Calculations on divanadium pentoxide (V$_2$O$_5$) (space group P4/n) with r2SCAN yield a formation energy per atom of -2.48 eV/atom. As measured, V2O5 (Pmmn) has a formation enthalpy of -1552 kJ/mol (298 K).
Calculations on BaSn2As2 (space group R-3m) with rev-vdW-DF2 yield a formation energy per atom of -0.61 eV/atom.
With r2SCAN, we obtain for intermetallic Zr$_2$Cd$_3$ (space group I4/mmm) a formation energy per atom of -0.14 eV/atom.
Calculations on the silver zinc fluoride Ag$_2$ZnF$_4$ (space group Pbca) with r2SCAN yield a formation energy per atom of -1.76 eV/atom.
With r2SCAN, we obtain for BeIn$_2$SiO$_6$ (space group P2$_1$/c) a formation energy per atom of -2.38 eV/atom.
Calculations on the tantalum carbide Ta$_{26}$C$_{27}$ (space group R$\bar{3}$m) with r2SCAN yield a formation energy per atom of -0.64 eV/atom.
With r2SCAN+rVV10, we obtain for CsHf2Ti4GaSi9Te2 (space group Imm2) a formation energy per atom of -0.67 eV/atom.
With HSE06, we obtain for Ca$_3$V$_{12}$O$_{29}$(BO$_3$) (space group P1) a formation energy per atom of -2.58 eV/atom.
With r2SCAN, we obtain for the platinum niobium nitride Pt$_2$Nb$_4$N$_3$ (space group P6$_3$/mmc) (no spin) a formation energy per atom of -1.02 eV/atom.
With r2SCAN, we obtain for the titanium technetium oxide Ti$_7$TcO$_{16}$ (space group C2/c) a formation energy per atom of -3.10 eV/atom.
Calculations on K24Bi7AuCl48 (space group P-1) with HSEsol yield a formation energy per atom of -1.68 eV/atom.
With HSEsol, we obtain for Ba$_2$CaZrH$_2$O$_4$ (space group P4/mbm) a formation energy per atom of -2.52 eV/atom.
Calculations on the lithium iron oxide Li$_3$FeO$_4$ (space group I$\bar{4}$3m) with r2SCAN+U yield a formation energy per atom of -1.80 eV/atom.
With r2SCAN, we obtain for LaAu3O6 (space group C2/c) a formation energy per atom of -1.10 eV/atom.
Calculations on intermetallic Fe$_3$Co$_2$Al$_3$ (space group R3m) with r2SCAN yield a formation energy per atom of -0.25 eV/atom.
With r2SCAN, we obtain for Ba$_3$In$_3$SnB$_4$N$_4$ (space group P3m1) a formation energy per atom of -0.98 eV/atom.
Calculations on dilithium chromate (Li$_2$CrO$_4$) (space group R$\bar{3}$) with r2SCAN+U yield a formation energy per atom of -2.08 eV/atom. Experimentally, it has a formation enthalpy of -1389 kJ/mol (298.15 K, National Bureau of Standards evaluation of thermochemical measurements).
With HSE06, we obtain for Ca$_5$Sb$_4$O$_{15}$ (space group P$\bar{3}$c1) a formation energy per atom of -2.17 eV/atom.
With r2SCAN, we obtain for the strontium calcium cadmium fluoride SrCaCdF$_6$ (space group P$\bar{3}$m1) a formation energy per atom of -3.65 eV/atom.
Calculations on (NH$_4$)$_4$KMgZn$_6$In$_2$F$_{21}$ (space group P1) with r2SCAN yield a formation energy per atom of -1.85 eV/atom.
With r2SCAN, we obtain for Li$_2$Tl$_2$GeS$_4$ (space group C222) a formation energy per atom of -0.84 eV/atom.
With r2SCAN, we obtain for intermetallic Sc$_5$Ir$_4$Ga (space group Cmmm) a formation energy per atom of -1.03 eV/atom.
With r2SCAN, we obtain for the yttrium rhenium oxide Y$_3$ReO$_7$ (space group C222$_1$) a formation energy per atom of -3.22 eV/atom.
With r2SCAN, we obtain for the magnesium aluminum boride Mg$_2$AlB$_2$ (space group Cmmm) a formation energy per atom of -0.01 eV/atom.